Computed values

When TiPbO3 (P4mm) is measured, the formation enthalpy is -1191 kJ/mol (single crystal, 298 K, Knudsen effusion mass spectrometry with DSC heat capacities). At the r2SCAN meta-GGA level, rhombohedral TiPbO₃ in No. 160 shows an enthalpy of formation of -2.58 eV/atom.